C6H2O2Cl2 (P21/c): theory against experiment

Volume: lab: 13.34 Å³/atom (90 K, diffraction) | calculated: r²SCAN+D4 13.05 Å³/atom